Task: estimate the DFT (PBEsol) result for MgMn₃SeSTe₂ [Pm, No. 6] (remark: not the ground state).
Answer: mean atomic volume 27 Å3/atom

Task: estimate the PET-MAD-S 1.6 (machine-learned potential) result for ordered PtGeTe₀.₂₅S₀.₇₅ [R3, No. 146].
Answer: mean atomic volume 18 Å3/atom

Task: estimate the HISS result for Sn4PbTe5 [I4].
Answer: mean atomic volume 32 Å3/atom

Task: estimate the N12 result for ZnPbSb₂ [I-42d, No. 122].
Answer: mean atomic volume 33 Å3/atom

Task: estimate the PET-MAD-S 1.6 (machine-learned potential) result for Li₂ZnGeTe₂Se₂ [P1, No. 1].
Answer: mean atomic volume 26 Å3/atom

Task: estimate the rVV10 result for ZnGa2Te4 [R-3m].
Answer: mean atomic volume 31 Å3/atom

Q: What does r2SCAN meta-GGA give for AgGaSTe [I2₁2₁2₁, No. 24]?
A: The mean atomic volume is 26 Å3/atom.

Q: What does r2SCAN meta-GGA give for ZnO [P6₃mc, No. 186]?
A: The mean atomic volume is 12 Å3/atom.

Measurements on unstrained Cu2ZnGeSe4 (I-42m) find a volume of 21.73 Å³/atom (diffraction).
Task: estimate the PBEsol0 result for stannite Cu₂ZnGeSe₄ (-3.6% strain applied along the [100] axis).
Answer: mean atomic volume 21 Å3/atom

Q: What does GAM give for Y2SbTe [C2/m]?
A: The mean atomic volume is 31 Å3/atom.

Task: estimate the r2SCAN meta-GGA result for GaAl₂N₂As [I-4m2, No. 119].
Answer: mean atomic volume 14 Å3/atom

Q: What does HSEsol give for Na2GeN2 [I4/mmm] (-0.75% biaxial strain in the (100) plane)?
A: The mean atomic volume is 16 Å3/atom.

Task: estimate the HSE06 hybrid DFT result for ZrIr₂In [Pmmm, No. 47].
Answer: mean atomic volume 17 Å3/atom

In the lab, ZrNi2Si2 (I4/mmm) shows a volume of 13.61 Å³/atom (diffraction).
Task: estimate the HISS result for ZrNi₂Si₂ [I4/mmm, No. 139].
Answer: mean atomic volume 13 Å3/atom

Q: What does HISS+SOC give for Y3AsTe2 [P-3m1] (+1.5% biaxial strain in the (0001) plane)?
A: The mean atomic volume is 28 Å3/atom.

Q: What does HSE06 hybrid DFT give for Rb₄IBr₃F₄ [Amm2, No. 38]?
A: The mean atomic volume is 29 Å3/atom.

Q: What does HSE06 hybrid DFT give for ordered CdSe₀.₂₅S₀.₇₅ [P-43m, No. 215]?
A: The mean atomic volume is 26 Å3/atom.

Task: estimate the DFT (PBEsol) result for NaRhF₆ [R-3, No. 148] (remark: doubtful: two programs disagree under PBEsol).
Answer: mean atomic volume 15 Å3/atom

Experiment gives unstrained InN (P63mc) a volume of 15.39 Å³/atom (diffraction).
Q: What does vdW-DF3-opt1 give for cubic InN (biaxially strained by +2.4% in the (001) plane)?
A: The mean atomic volume is 16 Å3/atom.

Task: estimate the r2SCAN+D3(BJ)-ATM result for Ca₃ZnO₄ [Cmmm, No. 65].
Answer: mean atomic volume 13 Å3/atom

Q: What does DFT (PBEsol) give for Cu₂Ag [P-3m1, No. 164]?
A: The mean atomic volume is 13 Å3/atom.

Task: estimate the r2SCAN meta-GGA result for Mg₃In₂ [P-3m1, No. 164].
Answer: mean atomic volume 25 Å3/atom

Q: What does r2SCAN+rVV10 give for HfTeH2 [R-3m]?
A: The mean atomic volume is 15 Å3/atom.

Task: estimate the GAM result for 1:2 ordered perovskite Ba₃CaTa₂O₉.
Answer: mean atomic volume 15 Å3/atom

When AuGa (Pnma) is measured, the volume is 17.14 Å³/atom (diffraction).
Q: What does SevenNet-0 (machine-learned potential) give for AuGa [Pnma] (remark: doubtful: it relaxed to a cell whose proportions differ from the given one's by over 8%)?
A: The mean atomic volume is 19 Å3/atom.

In experiments on BaAgBi (P63/mmc), the volume is 32.39 Å³/atom (diffraction).
Q: What does PET-OMAD-S (machine-learned potential) give for BaAgBi [P6₃/mmc, No. 194]?
A: The mean atomic volume is 32 Å3/atom.

Task: estimate the HISS result for ordered Sn₀.₅Si₀.₅ [Cm, No. 8].
Answer: mean atomic volume 26 Å3/atom

Task: estimate the r2SCAN+rVV10 result for ordered Hf₀.₅Ti₀.₅Ir₃ [Fm-3m, No. 225].
Answer: mean atomic volume 15 Å3/atom

Task: estimate the PBEsol+D3(BJ) result for AcScTeO₆ [P312, No. 149] (-2% strain applied along the [0001] axis).
Answer: mean atomic volume 14 Å3/atom

Q: What does r2SCAN meta-GGA give for Ba₃BeN₂O [P4/mmm, No. 123]?
A: The mean atomic volume is 21 Å3/atom.

Task: estimate the r2SCAN meta-GGA result for Ti₄Rh₃Au₅ [C2/m, No. 12].
Answer: mean atomic volume 16 Å3/atom

Q: What does r2SCAN meta-GGA give for CaIrAl₃ [I4mm, No. 107]?
A: The mean atomic volume is 19 Å3/atom.